Ga₂AlN₃ (Cmc2₁), (001)-plane biaxial strain: -1.6%
functional: HSE06@PBE
theoretical band gap: 4.07 eV
measured: Ga2AlN3 (alloy, P63mc): band gap = 4.09 eV (film, photoluminescence peak)

HfPtSi (F4̄3m)
functional: GW (G₀W₀@PBE)
theoretical band gap: 1.71 eV

LuScSi2O7 (C2/c), C2 order with 33% unlike pairs
functional: HSE06
remark: doubtful: a label or description may not fit the structure that was computed
theoretical band gap: 6.48 eV

ordered Ba₀.₅Sr₀.₅GeO₃ (P4/mmm)
functional: r2SCAN
theoretical band gap: 0.43 eV

Ta₂Nb₂WB₅ (R3̄m)
functional: PBEsol
theoretical band gap: 0.00 eV

MoSnS3Se (Pm)
functional: HSE06
theoretical band gap: 0.00 eV

CaNiO₂ (R3̄m)
functional: PBEsol
theoretical band gap: 1.02 eV

TiGeO₄ (Cmmm)
functional: SCAN
theoretical band gap: 1.70 eV

LiBiBr₆ (R3̄)
functional: WC
theoretical band gap: 0.00 eV

strontium peroxide (SrO₂) (I4/mmm)
functional: PBE0
theoretical band gap: 5.45 eV

Li₂ZnSnSe₄ (I4̄), (001)-plane biaxial strain: +2%
functional: HSE06
theoretical band gap: 2.39 eV
measured: unstrained Li2ZnSnSe4 (monoclinic, Pc): band gap = 2.0 eV

Zn₄Ga₂O₇ (P6₃/mmc), uniaxially strained by +1.5% along [112̄0]
functional: PBE0@PBE
theoretical band gap: 3.55 eV